{"formula": "ZrVN2", "sg": "P-6m2", "xc": "PBEsol", "volume [Å3/atom]": 10.0}
{"formula": "GeSiO4", "sg": "P-6m2", "xc": "PBEsol", "volume [Å3/atom]": 18.9}
{"formula": "CdCu3O4", "sg": "Pm, no. 6", "xc": "PBEsol", "volume [Å3/atom]": 11.8}
{"formula": "cubic double perovskite Sr2ZnWO6", "case": "under 2 GPa pressure", "xc": "r²SCAN+rVV10", "volume [Å3/atom]": 12.4, "lab value": "Sr2ZnWO6 (Fm-3m) at ambient pressure: volume 12.59 Å³/atom (diffraction)"}
{"formula": "In4GaAs2P3", "sg": "I-4m2", "xc": "r2SCAN", "volume [Å3/atom]": 25.7}
{"formula": "YAlO3", "sg": "R-3c, no. 167", "xc": "PBE", "volume [Å3/atom]": 10.4, "lab value": "YAlO3 (P63/mmc): volume 12.34 Å³/atom (diffraction)"}
{"formula": "RbSbF6", "sg": "R-3, no. 148", "case": "-2.4% equibiaxial strain in (10-10)", "xc": "AM05", "volume [Å3/atom]": 17.3}
{"formula": "B2 HfCo", "sg": "Pm-3m, no. 221", "case": "under 4 GPa pressure", "xc": "MS2", "remark": "not the ground state", "volume [Å3/atom]": 15.2, "lab value": "HfCo (Pm-3m) at ambient pressure: volume 15.84 Å³/atom (diffraction)"}
{"formula": "TiMn5Sn2", "sg": "Amm2, no. 38", "xc": "PBE", "remark": "doubtful", "volume [Å3/atom]": 14.6}
{"formula": "LiAgB2Si2", "sg": "P-3m1, no. 164", "case": "under 3 GPa pressure", "xc": "WC", "volume [Å3/atom]": 12.8}
{"formula": "MoSSe", "sg": "P-6m2", "case": "-0.8% uniaxial strain along [1-100]", "xc": "PBE+D3(BJ)", "volume [Å3/atom]": 18.4}
{"formula": "AuBiTe2", "sg": "P3m1, no. 156", "xc": "PET-OMAD-S (machine-learned potential)", "volume [Å3/atom]": 35.8}